Simulation summary

r²SCAN run on Ca5(BO3)3F in Cm finished: crystallographic density D_x = 2.91 g/cm3, E_compound − E_competing phases = 4 meV/atom, energy of cohesion = 6.31 eV atom⁻¹
r2SCAN+rVV10 run on Al4Si2C5 in R-3m finished: crystallographic density D_x = 3.07 g/cm3, E_compound − E_competing phases = 73 meV/atom, energy of cohesion = 5.93 eV atom⁻¹
r2SCAN+rVV10 run on MgSb4Te4 in P-3m1 finished: crystallographic density D_x = 6.06 g/cm3, E_compound − E_competing phases = 21 meV/atom, energy of cohesion = 2.84 eV atom⁻¹, Fermi-level density of states = 0.03 per eV per atom
a test of r2SCAN+U's magnetic order (no splitting calculated) run on Cu2GeO4 in I41/a (remark: not an altermagnet) finished: average altermagnetic spin splitting (HSE06) = 0.000 eV
r2SCAN+rVV10 run on MnPt2AsF3 in Imma finished: cell volume per atom = 16.6 Å3/atom
r2SCAN+rVV10 run on Ca2C3 in C2/m finished: crystallographic density D_x = 2.67 g/cm3, E_compound − E_competing phases = -163 meV/atom, energy of cohesion = 5.81 eV atom⁻¹
r2SCAN+U+rVV10 run on Co(CO3)F in Pnma finished: net magnetic moment μ = 0.00 μ_B/atom
r²SCAN run on W9Si in P4/nmm finished: E_f = -0.05 eV atom⁻¹
r2SCAN+rVV10 run on (O2)Al2F7 in P-1 (remark: the magnetic order is undecided) finished: largest atom-resolved magnetic moment = 0.30 μB, μ_0M_s = 0.00 T, lowest energy among non-FM spin configurations, referenced to FM = -0.4 meV per magnetic atom
r²SCAN run on La2Zn2BN3 in Pc finished: net magnetic moment μ = 0.00 μ_B/atom
HSE06 fit to orders run on Cu4Fe2O5 in C2, transition: Néel finished: mean-field T_N from exchange constants fitted to magnetic orderings in HSE06 = 1021 K, Curie-Weiss temperature from HSE06 energy mapping = -1322 K
r²SCAN run on SiP2N4S in P21 finished: calculated VBM–CBM gap = 3.08 eV
r²SCAN run on LaCu5Si in C2/m finished: E_f = -0.24 eV atom⁻¹
r²SCAN run on ScFeC in P42/mmc finished: modulus of rigidity = 70 GPa, Young's modulus of elasticity = 179 GPa
r²SCAN run on NiMnAl2O6(11-23) in R3 finished: surface energy per unit area = 1.76 J m-2
r²SCAN run on LiCoMn2S4 in I-42m finished: crystallographic density D_x = 3.19 g/cm3, E_compound − E_competing phases = 54 meV/atom, energy of cohesion = 4.02 eV atom⁻¹, Fermi-level density of states = 0.35 per eV per atom
r²SCAN run on TlAlTe2 in I-42d, (112) surface finished: surface energy per unit area = 0.29 J m-2
r²SCAN run on orthorhombic calcium chloride in Pnnm finished: cell volume per atom = 28.1 Å3/atom [measured: volume = 28.09 Å³/atom (diffraction)]
r²SCAN run on lanthanum aluminate in Cmcm finished: crystallographic density D_x = 5.21 g/cm3, E_compound − E_competing phases = 222 meV/atom, energy of cohesion = 6.60 eV atom⁻¹ [measured: LaAlO3 (rhombohedral perovskite, R-3c): density = 6.51 g/cm³]
r²SCAN run on BaCr2Te4 in Pnma finished: largest atom-resolved magnetic moment = 3.25 μB, μ_0M_s = 0.00 T, lowest energy among non-FM spin configurations, referenced to FM = -3 meV per magnetic atom
r2SCAN+rVV10 run on TiP3N6 in P21212 finished: cell volume per atom = 10.9 Å3/atom
r²SCAN run on AuAl5Si4 in P-4m2 finished: E_f = 0.03 eV atom⁻¹
PBEsol run on BaIn(150) in Cmcm (remark: perhaps lowered by a distortion) finished: surface energy per unit area = 0.43 J m-2
r2SCAN+U+rVV10 run on niobium dioxyfluoride in Cc, no spin finished: cell volume per atom = 13.8 Å3/atom